Crystal & Symmetry & System & Functional & Remark & Highest optical phonon frequency at Γ [cm-1] & observed \\
\hline
In2SeS & - & sheet & DFT (PBEsol) & without LO-TO splitting & 288 & - \\
ordered Si$_{0.125}$Ge$_{0.875}$ & Pmm2, #25 & under +2.25% shear between [100] and [010] & Tersoff (force field) & without LO-TO splitting & 424 & - \\
Ga$_{6}$SbBi$_{5}$ & Cm, #8 & - & PET-MAD-S 1.6 (machine-learned potential) & without LO-TO splitting & 201 & - \\
α-CsPbI$_{3}$ & Pm$\bar{3}$m, #221 & - & DFT (PBEsol) & without LO-TO splitting & 77 & - \\
cuprite Cu$_{2}$O & - & [001] axis strained uniaxially by -1.5% & rigid-ion Morse (force field) & without LO-TO splitting & 709 & unstrained Cu2O (cuprite, Pn-3m): highest zone-centre phonon = 605 cm⁻¹ (single crystal, infrared reflectance with Kramers-Kronig transformation) \\
CaLa$_{2}$Sc & P$\bar{3}$m1, #164 & - & optB88-vdW & without LO-TO splitting & 145 & - \\
ordered PdNiSn$_{0.5}$Si$_{1.5}$ & Pm, #6 & - & PET-OMat-S (machine-learned potential) & without LO-TO splitting & 363 & - \\
ordered Sn$_{0.5}$Ge$_{1.5}$SiN$_{4}$ & Pm, #6 & - & MACE-MPA-0 (machine-learned potential) & without LO-TO splitting & 924 & - \\